First-principles data

Calculations on a (0001)-oriented surface of K3P in P6_3/mmc (15.2 Å thick film) with revPBE+D3(BJ) yield an electron affinity (EA) of 1.61 eV.

Calculations on Zr2La2O7 in Fd-3m with r²SCAN yield a mean atomic volume of 14.4 A^3/atom. When it is measured, the volume is 14.26 Å³/atom (diffraction).